crystal & space group & case & lab value & functional & remark & result \\
\hline
trigonal Ni2CoSi6 & P-3m1 & (0001) plane strained biaxially by -1.5% & - & DFT-PBE & - & a 3.763 Å; c 9.426 Å; density ρ 4.954 g/cm^3; average distance from each atom to its closest neighbor 2.301 Å; minimum first-shell coordination distance d_min of Co 2.289 Å; longest Co–X distance (X = first-shell neighbor) 2.300 Å \\
cubic ordered Rb0.5K0.5CaF3 & Fm-3m & +1% [001] uniaxial strain & - & DFT-PBE & - & calculated band gap 6.23 eV \\
TaWC2 & R-3m & -3% biaxial strain in the (10-10) plane & - & DFT-PBEsol & - & N(E) within ~0.2 eV of EF 0.362 states/eV per atom; mean Fermi velocity ⟨vF⟩ 7.579 10⁵ m/s; total energy per atom referenced to zero strain 42.76 meV/atom; average of the two in-plane principal stresses (tension taken as positive) -22.19 GPa \\
ZrTi3Si8 & C222 & - & - & DFT-PBE & - & longest Ti–X distance (X = first-shell neighbor) 2.852 Å \\
orthorhombic Al3PNSb & Imm2 & - & - & MACE-MPA-0 (machine-learned potential) & doubtful: it relaxed to a cell whose proportions differ from the given one's by over 8% & mean atomic volume 18.7 A^3/atom \\
trigonal In2BSb3 & P-3m1 & biaxially strained by +2% in the (11-20) plane, cell otherwise fixed & - & DFT-PBEsol & doubtful & total energy per atom referenced to zero strain 6.990 meV/atom \\
hexagonal ordered Si0.5Ge0.5 & P6_3mc & - & - & PET-OMat-S (machine-learned potential) & - & lowest zone-center optical phonon frequency (negative if imaginary) 53.96 1/cm \\
In2GaSb3 & Imm2 & - & - & DFT-PBEsol & - & longest Ga–X distance (X = first-shell neighbor) 2.688 Å \\
In3GaTe4 & I422 & - & - & DFT-PBE & - & a 8.452 Å; c 7.172 Å; density ρ 5.994 g/cm^3; average distance from each atom to its closest neighbor 3.031 Å; minimum first-shell coordination distance d_min of In 2.851 Å; longest In–X distance (X = first-shell neighbor) 3.586 Å \\
TaWCN & P3m1 & - & - & PET-OMat-S (machine-learned potential) & without LO-TO splitting & highest phonon wavenumber at q = 0 (without LO–TO splitting) 676 1/cm \\
rhombohedral FeBiO3 & - & +3% [0001] uniaxial strain & unstrained FeBiO3 (perovskite, R3c): ordered moment = 3.7 μB (for Fe, neutron diffraction) & rSCAN & not the ground state & maximum local spin moment 4.117 μB; total energy per atom referenced to zero strain 4.052 meV/atom; stress along the uniaxial loading direction (positive for tension) 3.614 GPa \\
LuScAl2O6 & Fm-3m & - & - & DFT-PBEsol & - & E_f -3.13 eV per atom \\
hexagonal Sc2ZnGeO6 & P-6m2 & - & - & MACE-MPA-0 (machine-learned potential) & - & elastic stiffness coefficient c44 62.56 GPa; Poisson's ratio νH in the Hill approximation 0.358; longitudinal wave velocity of the polycrystalline aggregate 6.433 km/s; isotropic aggregate VS 3.026 km/s; θD from elastic constants 446.5 K \\
tetragonal SnCdO2 & P4/nmm & - & - & DFT-PBEsol & - & E_f -0.97 eV per atom \\
B2 NiAl & Pm-3m & +2% uniaxial strain along [111] & unstrained NiAl (Pm-3m): volume = 11.96 Å³/atom (diffraction) & PET-OMAD-S (machine-learned potential) & - & mean atomic volume 11.9 A^3/atom \\
BiSbTe3 & - & two-dimensional crystal, biaxial strain ε∥ = -0.5% & - & PET-MAD-S 1.6 (machine-learned potential) & - & total energy per atom referenced to zero strain 0.286 meV/atom; average in-plane stress (tensile positive) -0.286 N/m \\
wurtzite GaN & P63mc & +3% biaxial strain in the (0001) plane & unstrained GaN (P63mc): band gap = 3.42 eV (direct) & GW (G₀W₀@PBE) & - & calculated minimum direct band gap 2.623 eV \\
Cd2SeTe & Cm & +2% biaxial strain in the (001) plane & - & PET-OMAD-S (machine-learned potential) & - & mean atomic volume 31.8 A^3/atom \\
tetragonal ordered Ba0.5Sr0.5TiO3 & P4/mmm & (110) plane strained biaxially by -3% & Ba0.5Sr0.5TiO3 (alloy, Pm-3m): optical gap = 3.2 eV (film, spin-coated at 8000 rpm on Si(100), annealed 850 C, reflectance Tauc plot) & DFT-HSE06 & - & calculated band gap 3.04 eV \\
hexagonal Au2Ba & P6/mmm & - & volume = 27.44 Å³/atom (diffraction) & DFT (LDA) & - & mean atomic volume 26.4 A^3/atom \\
monoclinic SiGe5 & P2_1 & - & - & DFT-PBEsol & - & me* 0.11 m₀ \\
HfAg5Sn2 & Pmm2 & - & - & vdW-DF-C09 & - & N(E) within ~0.2 eV of EF 0.430 states/eV per atom \\
orthorhombic Sb2Fe2Al2O9 & Pbam & - & - & PBE+U & - & maximum local spin moment 4.300 μB \\
cubic SnSrO3 & - & - & SnSrO3 (Pnma): volume = 13.13 Å³/atom (diffraction) & revTPSS & - & mean atomic volume 13.7 A^3/atom \\
MgAg2Al & Fm-3m & on the lattice of MgAg2Cd & - & DFT-r2SCAN & - & N(E) within ~0.2 eV of EF 0.210 states/eV per atom; mean Fermi velocity ⟨vF⟩ 13.49 10⁵ m/s \\
monoclinic ordered Ga0.75Al0.25P0.25As0.75 & Cm & (010) plane strained biaxially by +1.6% & - & DFT-PBEsol & - & calculated minimum direct band gap 0.663 eV \\
tetragonal WVGe2Si2 & P4/mmm & (001) plane strained biaxially by +2% & - & optB88-vdW & - & N(E) within ~0.2 eV of EF 0.377 states/eV per atom; total energy per atom referenced to zero strain 11.88 meV/atom; average of the two in-plane principal stresses (tension taken as positive) 6.303 GPa \\
monoclinic AlGaSe3 & Cm & - & - & MACE-MPA-0 (machine-learned potential) & - & Hill shear modulus 19.52 GPa; VRH-averaged elastic modulus E 51.93 GPa; Poisson's ratio νH in the Hill approximation 0.331; longitudinal wave velocity of the polycrystalline aggregate 4.011 km/s; isotropic aggregate VS 2.018 km/s; θD from elastic constants 236.5 K \\
1T-SnSe2 & P-3m1 & - & - & PBE+D3(BJ) & - & K0 34 GPa \\
Ni3Ag3Al2 & Pmm2 & +2% biaxial strain in the (001) plane, other dimensions held & - & DFT (LDA) & - & N(E) within ~0.2 eV of EF 0.556 states/eV per atom; total energy per atom referenced to zero strain 11.61 meV/atom; average of the two in-plane principal stresses (tension taken as positive) 6.630 GPa \\
monoclinic CsGeBrI2 & Cm & - & - & DFT-PBE & - & mean atomic volume 45.4 A^3/atom \\
orthorhombic WHfO5 & Pmm2 & (001) plane strained biaxially by +2% & - & DFT-r2SCAN & - & calculated minimum direct band gap 0.619 eV \\